First-principles data

Task: estimate the r2SCAN+rVV10 result for CaYBiSe4 (P2/m, no. 10).
Answer: bulk/shear modulus ratio 1.56, speed of sound (longitudinal) 3.92 km s⁻¹, S-wave velocity VS 2.30 km s⁻¹, mean acoustic wave velocity 2.55 km s⁻¹, θD 249 K and amorphous limit of the lattice thermal conductivity 0.51 W/(m·K)

Q: What does DFT-r2SCAN give for ZrZnGe (I4/mmm, no. 139)?
A: The C11 is 194 GPa, the C12 is 94.0 GPa, the C13 is 62.2 GPa, the C33 is 237 GPa, the C44 is 43.8 GPa and the C66 is 110 GPa.

Task: estimate the r2SCAN+U result for AlCrO3 (R-3, no. 148).
Answer: pressure coefficient of the band gap dE_g/dP 10.0 meV/GPa, theoretical slope of Eg versus the natural logarithm of volume -2.45 eV, theoretical rate of change of the minimum vertical gap with the natural logarithm of volume -2.55 eV, fractional change in magnetic moment per fractional change in volume 0.24 and inverse volume compressibility 245 GPa

Q: What does r2SCAN+U give for SrGaMoO5 (C2/c, no. 15)?
A: The principal EFG component Vzz at the Sr site is 10.3 ×10²¹ V/m², the asymmetry parameter η of the Sr EFG tensor is 0.03, the absolute value of the nuclear quadrupole coupling constant of strontium is 75.8 MHz, the position of the highest-frequency peak in the strontium NQR spectrum is 12.6 MHz, the principal EFG component Vzz at the Ga site is 4.09 ×10²¹ V/m² and the asymmetry parameter η of the Ga EFG tensor is 0.50.

Task: estimate the DFT-r2SCAN result for TiTa2B4 (Immm, no. 71).
Answer: E_form -0.97 eV/atom

Q: What does DFT-r2SCAN give for PdPtAgAu (R3m, no. 160)?
A: The Fermi-level DOS projected onto Pd 4d orbitals (per eV per Pd atom) is 1.17, the Fermi-level DOS projected onto Pt 5d orbitals (per eV per Pt atom) is 0.82, the Fermi-level DOS projected onto Ag 4d orbitals (per eV per Ag atom) is 0.043 and the Fermi-level DOS projected onto Au 5d orbitals (per eV per Au atom) is 0.085.

Task: estimate the r2SCAN+rVV10 result for CsAgHgS2 (Cmme, no. 67).
Answer: Ag–S nearest-neighbor distance 2.36 Å, Hg–S nearest-neighbor distance 2.62 Å and Cs–S nearest-neighbor distance 3.54 Å

Q: What does r2SCAN+U give for Ni2CrV3(PO4)6 (P1)?
A: The n-type DOS effective mass is 7.8 m₀, the effective DOS Nc (T = 300 K) is 5.5e+20 cm⁻³, the energy difference from the first conduction band to the next with the same spin is 0.03 eV, the separation between Ec↑ and Ec↓ is 0.98 eV, the effective mass of holes is 11 m₀ and the valence-band density-of-states effective mass is 7.9 m₀.

Task: estimate the r2SCAN+rVV10 result for Hg3Tl4O2 (C2/m, no. 12).
Answer: D(EF) 0.032 per eV per atom

Task: estimate the DFT-r2SCAN result for YHfAu4 (P4/mmm, no. 123).
Answer: E_form -0.75 eV/atom

Q: What does DFT-r2SCAN give for Ti10Sn6Sb (P-31m)?
A: The D(EF) is 0.56 per eV per atom.

Task: estimate the DFT-r2SCAN result for HfTiSbAs (P63mc).
Answer: E_form -0.89 eV/atom

Task: estimate the r2SCAN+rVV10 result for MoO2ICl (Cc, no. 9).
Answer: in-plane me* 0.51 m₀, n-type DOS effective mass 2.9 m₀, effective DOS Nc (T = 300 K) 1.2e+20 cm⁻³, spacing of the two lowest CBs 0.16 eV, effective mass of holes 2.1 m₀ and in-plane hole effective mass m*h,∥ 2.6 m₀

In the lab, TlCu2Te2 (I4/mmm) shows a formation enthalpy of -92.1 kJ/mol, or -0.191 eV per atom (at 298 K, by electromotive force measurements).
Q: What does DFT-r2SCAN give for TlCu2Te2 (I4/mmm, no. 139)?
A: The E_form is -0.20 eV/atom.

Q: What does DFT-r2SCAN give for TaFeSi (P-62m)?
A: The paramagnetic Curie–Weiss temperature is -218 K.

Task: estimate the DFT-r2SCAN result for AuSn5As4 (I4/mmm, no. 139).
Answer: absorption cross section per unit volume of a small sphere in water from 400 to 700 nm 7.5 μm²/μm³ and absorption cross section per unit volume of a small sphere in water from 700 to 1350 nm 2.5 μm²/μm³